Computed values

Crystal  Symmetry  Case  Theory  Remark  Result  expt.
SrLa5Au6  C2/m  Ga substituting for Au (next to 6 Au, 6 La and 2 Sr), 1 in 18  WC  -  DOS within ~0.4 eV of E_F 0.818 states/eV per atom  -
PtIrGe  F-43m  neutral Ge on the Pt site, 24-atom supercell, referenced to the pure elements  PBEsol  doubtful  formation energy 1.59 eV  -
cassiterite (SnO2)  -  Ta-on-Sn substitution, sublattice concentration 1/8  HSE06  -  calculated widest gap in the density of states around E_F 3.032 eV; calculated energy gap between occupied and unoccupied states 0.000 eV  undoped SnO2 (rutile, P42/mnm): band gap 3.6 eV (single crystal)
BaSi4O9  P-6c2  Ni substituting for Si (6-fold site), 1 in 8  PBEsol  -  calculated widest gap in the density of states around E_F 3.115 eV; calculated energy gap between occupied and unoccupied states 1.481 eV  -
Sc2TiMnSi2  P-4m2  -  r2SCAN  doubtful  formation energy from the elements -0.73 eV/atom  -
TiPo(10-10) slab  P63/mmc  12.9-Å-thick slab  PBEsol  -  DOS within ~0.2 eV of E_F 0.948 states/eV per atom  -
wolframite InTaO4  P2/c  Ge substituting for Ta, 1 in 4  HSE06  doubtful: it includes the strain energy of another functional's geometry  substitution energy E_sub 7.54 eV  -
Fe7V6(10-11) slab  R-3m  11.8-Å-thick slab  r2SCAN  doubtful  magnetic moment per atom 1.01 μ_B/atom  -
ZnCd3Se2Te2  Pmm2  neutral native Te interstitial, 32 atoms per supercell  DD-RSH-CAM  -  calculated widest gap in the density of states around E_F 1.542 eV; calculated energy gap between occupied and unoccupied states 1.542 eV  -
PBr5  Pbcm  neutral O interstitial, 48-site supercell, μ_Br at the Br-rich limit  PBEsol  -  formation energy 0.97 eV  -
AlY  -  film with its surfaces parallel to the (001) planes, thickness: approx. 11 Å  PBEsol  -  E_vac − E_F 3.48 eV  -
Al3LaGe2  P63/mmc  -  PBEsol  -  DOS within ~0.4 eV of E_F 0.434 states/eV per atom  -
Cd5B3O9Cl  Cm  neutral vacancy on the B sublattice (site 1 of 2), 36 atoms per supercell  r2SCAN  -  calculated widest gap in the density of states around E_F 1.382 eV; calculated energy gap between occupied and unoccupied states 0.000 eV  -
Pd6Y2Sb3  P31m  Sn-on-Sb substitution, sublattice concentration 1/9  r2SCAN  -  lattice parameter a 7.661 Å; lattice parameter c 4.451 Å; average nearest-neighbor distance at the 5-coordinate dopant site 2.599 Å; relative change in volume per atom -0.104 %  -
Ni4PtSc5(110) slab  P4/mmm  8.9-Å-thick slab  HSE06  -  calculated electronic band gap 0.00 eV  -
Mg2AgInSe4  Cm  (010) surface, 6.4 Å film  HSE06  -  ionization potential (IP) 5.82 eV  -
Sn2NbSe3S3  Cm  -  r2SCAN+D3(BJ)  -  DOS within ~0.4 eV of E_F 0.242 states/eV per atom; E_mix (ref. NbSn2S6 and NbSn2Se6, both C2/m) -7.155 meV atom⁻¹  -
Ti2ZrHfAs2  Cmcm  -  r2SCAN+SOC  -  formation energy from the elements -1.05 eV/atom  -
Ni5Pd4Fe4(100) slab  I4/m  4.7-Å-thick slab  PBEsol+DMFT  -  maximum PM-phase persistent d-shell moment 2.902 μB; maximum short-time (τ = 0) d-shell moment 3.010 μB  -
PtGe2  P-1  neutral Pt on the Ge site (site 1 of 2), 36 atoms per supercell  HSE12s  -  DOS within ~0.4 eV of E_F 0.330 states/eV per atom  -
Ca2ZnGa6  C2/m  (110) surface, 5.0 Å film  HSE06  -  E_vac − E_F 2.77 eV  -
Ti2RuNiSb2  I-42d  (110) surface, 6.3 Å film  PBEsol  -  E_vac − E_F 4.29 eV  -
Ga3NAs2  C2221  neutral As vacancy (site 2 of 2), 24-atom cell, from the pure elements  r2SCAN  -  formation energy 2.70 eV  -
D019 Fe3Ge  P63/mmc  -  LDA  -  DOS within ~0.4 eV of E_F 0.783 states/eV per atom; spin polarisation in the vicinity of the Fermi level -31.07 %; max. atomic spin moment m_s 2.218 μB  ordered moment 2 μB (hexagonal kagome, Mn3Sn type, for Fe)
YScRhPt  P4mm  (110) surface, 4.7 Å film  LDA  doubtful: it includes the strain energy of another functional's geometry  surface energy per unit area 1.39 J/m2  -
Fe2P2O7  C2/m  (010) surface, 8.0 Å film  optPBE-vdW  doubtful: it includes the strain energy of another functional's geometry  surface energy per unit area 0.54 J/m2  -
Zn5CdSe4TeS  P3  -  SevenNet-l3i5 (machine-learned potential)  -  formation energy from the elements -0.66 eV/atom  -
AuY5Te4(001) slab  I4/m  6.1-Å-thick slab  HSEsol  doubtful: it includes the strain energy of another functional's geometry  surface energy per unit area 0.60 J/m2  -
GaIn5P2Sb4  Pmm2  Cd-on-In substitution (site 4 of 5), sublattice concentration 1/10  HSE06  -  calculated energy gap between occupied and unoccupied states 0.000 eV  -
SnHgCu2Se2S2  Fmm2  -  MACE-MPA-0 (machine-learned potential)  -  cell volume per atom 23.7 Å³ per atom  -
FeRu2Ti3  P4/mmm  -  LDA  doubtful: the average over energy may be far from the value at the Fermi level itself, and can even change the other way  DOS within ~0.4 eV of E_F 0.445 states/eV per atom  -
SnCu3  P63/mmc  -  HSE06  doubtful: it includes the strain energy of another functional's geometry  formation energy from the elements -0.05 eV/atom  SnCu3 (ε): formation enthalpy -33 kJ/mol (298 K)